Calculated properties

With HISS, we obtain for tetragonal AuPd₂Zn₃ (space group P4/mmm) (pressure: 10 GPa) a density of states within about 0.2 eV of the Fermi level of 0.181 states/eV per atom.
Calculations on trigonal CInMoTa (space group P-3m1) with MACE-MPA-0 (machine-learned potential) yield an energy of formation of -0.21 eV per atom.
With HSE06 hybrid DFT, we obtain for orthorhombic ScSn₂ (space group Cmcm) (remark: without LO-TO splitting) a top optical phonon of 225 cm⁻¹.
With HSE06 hybrid DFT, we obtain for Ta2GaC MAX phase (space group P63/mmc) (+2.4% uniaxial strain along [1-100], other dimensions held) a density of states within about 0.2 eV of the Fermi level of 0.325 states/eV per atom, an energy relative to the unstrained cell of 9.399 meV/atom and a uniaxial stress, positive in tension of 8.186 GPa.
Calculations on orthorhombic B₄Ti₃ (space group Immm) with HSE03 yield a volume of 9.6 Å³ per atom.
Calculations on tetragonal GaMgN (space group P4/nmm) with DFT (PBEsol) yield a density of states within about 0.4 eV of the Fermi level of 0.077 states/eV per atom.
With r²SCAN+rVV10, we obtain for TaRuCoPt (space group P2/m) a volume of 13.8 Å³ per atom.
With r2SCAN meta-GGA, we obtain for rhombohedral ordered GaP₀.₄As₀.₄Sb₀.₂ (space group R3m) (pressure: 1.5 GPa) a change in volume of -1.970 %.
Calculations on KMgTlF4 (space group I4mm) with r2SCAN meta-GGA yield a volume of 15.5 Å³ per atom.
Calculations on tetragonal rhodium aluminide (space group P4/mmm) with HSE06 hybrid DFT (remark: doubtful: it includes the strain energy of another functional's geometry) yield an energy of formation of -1.36 eV per atom. When RhAl (Pm-3m) is measured, the formation enthalpy is -212.7 kJ/mol (powder, direct synthesis calorimetry).
Calculations on Sr2NiCu (space group R3m) (on the lattice of Sr2AuCu) with DFT-LDA yield a theoretical band gap of 0.00 eV.
Calculations on Ta2Ru2RhCo3 (space group C2/m) with PBEsol+DMFT yield a theoretical band gap of 0.00 eV.
With GAM, we obtain for trigonal Cu₂MgSe₂ (space group P-3m1) an energy of formation of -0.18 eV per atom.
Calculations on tetragonal LaSn₂Zn (space group P4/nmm) with DFT (PBEsol) yield a density of 7.406 g/cm³, a mean distance to the nearest neighbour of 2.994 Å, a lattice constant a of 4.459 Å, a lattice constant c of 9.963 Å and a mean distance from the La site to its 12 nearest neighbours of 3.308 Å.
Calculations on orthorhombic ordered Ge₀.₂₅Sn₀.₇₅ (space group Cmme) with GFN1-xTB (tight binding) yield a highest zone-centre vibration of the computed cell of 229.4 cm⁻¹.
With PBEsol+D3(BJ), we obtain for tetragonal ClCs₂ORb (space group P4/mbm) an energy of formation of -1.70 eV per atom.
Calculations on Ta2PdSb3 (space group P-4m2) with HSE06 hybrid DFT yield a volume of 20.1 Å³ per atom.
Calculations on tetragonal ClF₄Li (space group I-4) with DFT (PBEsol) yield a static permittivity of 5.3.
Calculations on La3YIn2Se3S3 (space group Cm) with BEEF-vdW yield a density of states within about 0.4 eV of the Fermi level of 0.677 states/eV per atom.
Calculations on Sc2TeSe (space group P-6m2) with PET-OMAD-S (machine-learned potential) yield an elastic constant C44 of 69.37 GPa, a Poisson's ratio (Hill average) of 0.278, a longitudinal speed of sound in a polycrystal of 4.814 km/s, a transverse speed of sound in a polycrystal of 2.670 km/s and an elastic Debye temperature of 315.4 K.
With TM, we obtain for cubic zirconium(III) nitride (+3% isotropic strain within the (111) plane) a resistivity times mean free path, ρλ (in the basal plane) of 7.113 10⁻¹⁶ Ω m², a resistivity times mean free path, ρλ (along c) of 6.982 10⁻¹⁶ Ω m², an energy relative to the unstrained cell of 26.45 meV/atom and a mean in-plane stress, positive in tension of 12.15 GPa.
Calculations on A15 Mo3Ge (space group Pm-3n) with rMS-RPBEl yield a volume of 15.0 Å³ per atom.
With DFT (PBEsol), we obtain for Cs2SrMnBr6 (space group P-3m1) a volume of 36.7 Å³ per atom.
Calculations on rhombohedral CNTaTi (space group R-3m) with r2SCAN meta-GGA yield a density of states within about 0.2 eV of the Fermi level of 0.327 states/eV per atom.